DFT results

[PBEsol] TiNbCN (P3m1): bulk modulus = 278 GPa
[PBEsol+D3(BJ)] zinc silicon nitride (R3m), -1.5% biaxial strain in the (0001) plane: mean electron mass = 0.24 m_e
[PBEsol] Al₂Mo (P4/mmm): volume = 18.7 Å³/atom
[PBEsol] chalcopyrite Ga₀.₅Al₀.₅As: energy of formation = -0.37 eV/atom
[PBE+rVV10L] hcp magnesium metal (P6₃/mmc), +4.5% biaxial strain in the (10-10) plane: volume = 23.9 Å³/atom; vs experiment: unstrained Mg (P63/mmc): volume = 23.79 Å³/atom (diffraction)
[PBEsol] sphalerite-type cadmium selenide, +1.6% biaxial strain in the (001) plane: volume = 28.5 Å³/atom; vs experiment: unstrained CdSe (P63mc): volume = 28.05 Å³/atom (diffraction)
[PBEsol] Co₂LaB₂ (I4/mmm), +3% uniaxial strain along [001], other dimensions held (remark: without LO-TO splitting): top optical phonon = 603 cm-1
[PBEsol] Os (P63/mmc), -0.8% biaxial strain in the (0001) plane: resistivity times mean free path, ρλ (in the basal plane) = 6.235 10⁻¹⁶ Ω m², resistivity times mean free path, ρλ (along c) = 4.247 10⁻¹⁶ Ω m², energy relative to the unstrained cell = 5.375 meV/atom, mean in-plane stress, positive in tension = -8.084 GPa
[PBEsol] δ′-niobium mononitride, -1% biaxial strain in the (0001) plane: density of states within about 0.2 eV of the Fermi level = 0.191 states/eV per atom, mean Fermi velocity = 4.658 10⁵ m/s, Drude plasma energy (mean over directions) = 3.380 eV, Drude plasma energy (in the basal plane) = 3.161 eV, Drude plasma energy (along c) = 3.780 eV, resistivity times mean free path, ρλ (mean over directions) = 21.67 10⁻¹⁶ Ω m²; vs experiment: NbN (Fm-3m): plasma energy = 8.89 eV (film, Drude-Lorentz fit to a published dielectric function), plasma energy = 10.6 eV (film, ellipsometry), plasma energy = 7.17 eV (film, 295 K, Drude-Lorentz fit to published optical spectra)
[PBEsol] Ga₂Au (Fm3̄m), +1.2% uniaxial strain along [001]: density of states within about 0.2 eV of the Fermi level = 0.304 states/eV per atom, mean Fermi velocity = 11.24 10⁵ m/s, Drude plasma energy (mean over directions) = 7.639 eV, Drude plasma energy (in the basal plane) = 7.569 eV, Drude plasma energy (along c) = 7.778 eV, resistivity times mean free path, ρλ (mean over directions) = 10.22 10⁻¹⁶ Ω m²
[PET-OMAD-S (machine-learned potential)] LaB2C2 (P4/mbm): energy of formation = -0.35 eV/atom
[PBEsol] defect chalcopyrite mercury gallium telluride: elastic constant C13 = 25.49 GPa, elastic constant C33 = 47.69 GPa, elastic constant C44 = 25.39 GPa, Poisson's ratio (Hill average) = 0.260, longitudinal speed of sound in a polycrystal = 2.908 km/s, transverse speed of sound in a polycrystal = 1.657 km/s
[PBE+D3(BJ)] rutile stannic oxide, +1.5% biaxial strain in the (001) plane: volume = 12.6 Å³/atom; vs experiment: unstrained SnO2 (P42/mnm): volume = 11.91 Å³/atom (diffraction)
[r2SCAN] AlB2-type yttrium diboride (P6/mmm): lowest optical phonon at the zone centre (negative if imaginary) = 351.6 cm⁻¹, resistivity from phonons at 300 K (in the basal plane) = 14.16 μΩ cm, resistivity from phonons at 300 K (along c) = 15.65 μΩ cm, electron-phonon coupling constant λ = 0.413, electrons' mean free path at 300 K = 9.730 nm; vs experiment: resistivity = 39 μΩ cm (AlB2 type, single crystal, in the basal plane), resistivity = 39 μΩ cm (298 K)
[r2SCAN] TaHf₂C₃ (P3̄m1): resistivity times mean free path, ρλ (in the basal plane) = 13.38 10⁻¹⁶ Ω m², resistivity times mean free path, ρλ (along c) = 15.54 10⁻¹⁶ Ω m², Poisson's ratio (Hill average) = 0.190, longitudinal speed of sound in a polycrystal = 6.524 km/s, transverse speed of sound in a polycrystal = 4.036 km/s, elastic Debye temperature = 579.2 K
[PET-OMAD-S (machine-learned potential)] AuAlGa (F-43m), 1 + 1 superlattice: elastic Debye temperature = 190.1 K
[r2SCAN] TiZrN (Pmn2₁): density of states within about 0.2 eV of the Fermi level = 0.454 states/eV per atom, shear modulus (Hill average) = 101.7 GPa, Young's modulus (Hill average) = 259.6 GPa, Drude plasma energy (mean over directions) = 3.672 eV, resistivity times mean free path, ρλ (mean over directions) = 14.75 10⁻¹⁶ Ω m², Poisson's ratio (Hill average) = 0.277
[SevenNet-0 (machine-learned potential)] lithium zinc antimonide (P4/nmm): shear modulus (Hill average) = 7.23 GPa, Young's modulus (Hill average) = 20.24 GPa, elastic constant C11 = 50.98 GPa, elastic constant C12 = 21.88 GPa, elastic constant C13 = 26.59 GPa, elastic constant C33 = 51.66 GPa
[r2SCAN] CuAu-ordered GaP₀.₅As₀.₅, +2.25% biaxial strain in the (001) plane: volume = 22.2 Å³/atom
[mBJ] RbYS2 (R-3m), +0.8% biaxial strain in the (0001) plane: computed smallest direct gap = 3.924 eV
[PBEsol] lead(II) telluride (Fm3̄m), on the lattice of BaTe: computed band gap = 0.96 eV; vs experiment: unstrained PbTe (phase not stated): band gap = 0.31 eV (300 K, at L point)
[PET-MAD-S 1.6 (machine-learned potential)] Cu3Au-type Pt₃Sc: volume = 15.8 Å³/atom; vs experiment: volume = 15.50 Å³/atom (diffraction)
[PW91] hexagonal diamond Si (P63/mmc), +2% biaxial strain in the (0001) plane: volume = 21.6 Å³/atom; vs experiment: unstrained Si (Fd-3m): volume = 20.02 Å³/atom (298 K, diffraction)
[SevenNet-l3i5 (machine-learned potential)] HfTa2C3 (I4/mmm): shear modulus (Hill average) = 163.4 GPa, Young's modulus (Hill average) = 411.8 GPa, elastic constant C11 = 495.3 GPa, elastic constant C12 = 240.2 GPa, elastic constant C13 = 123.9 GPa, elastic constant C33 = 608.6 GPa
[PBEsol] rock-salt zirconium monocarbide (Fm3̄m), at 8 GPa (remark: without LO-TO splitting): top optical phonon = 470 cm-1; vs experiment: ZrC (Fm-3m) at ambient pressure: zone-centre TO phonon = 13 THz (zone-centre optical mode, TO and LO not distinguished)
[PBEsol] InAlN2 (R3m): volume = 12.9 Å³/atom
[SevenNet-0 (machine-learned potential)] TaRuNiAl (P4mm) (remark: doubtful: it relaxed to a cell whose proportions differ from the given one's by over 8%): bulk modulus = 143 GPa
[PET-OMAD-S (machine-learned potential)] rock-salt RbCl (Fm-3m): Poisson's ratio (Hill average) = 0.280, longitudinal speed of sound in a polycrystal = 3.100 km/s, transverse speed of sound in a polycrystal = 1.713 km/s, elastic Debye temperature = 173.7 K; vs experiment: Poisson's ratio = 0.29 (cubic, polycrystal, 293 K), longitudinal speed of sound = 3.08 km/s (at 298 K), transverse speed of sound = 1.65 km/s (rock salt, 300 K, Hill average of single-crystal elastic constants, resonance), Debye temperature = 165 K (calorimetric, limit T to 0 K)
[PBEsol] NiLuSb (F4̄3m), on the lattice of ScNiSb: largest spin moment on one atom = 0.000 μB
[r2SCAN] B2 PdCu (Pm-3m) (remark: doubtful): density of states within about 0.2 eV of the Fermi level = 0.573 states/eV per atom
[r²SCAN+rVV10] 2H graphite (carbon), +0.5% biaxial strain in the (0001) plane: energy relative to the unstrained cell = 1.514 meV/atom, mean in-plane stress, positive in tension = 6.323 GPa
[PET-MAD-S 1.6+D3(BJ) (machine-learned potential)] 2H-MoSSe, +1% biaxial strain in the (0001) plane: energy relative to the unstrained cell = 2.603 meV/atom, mean in-plane stress, positive in tension = 2.136 GPa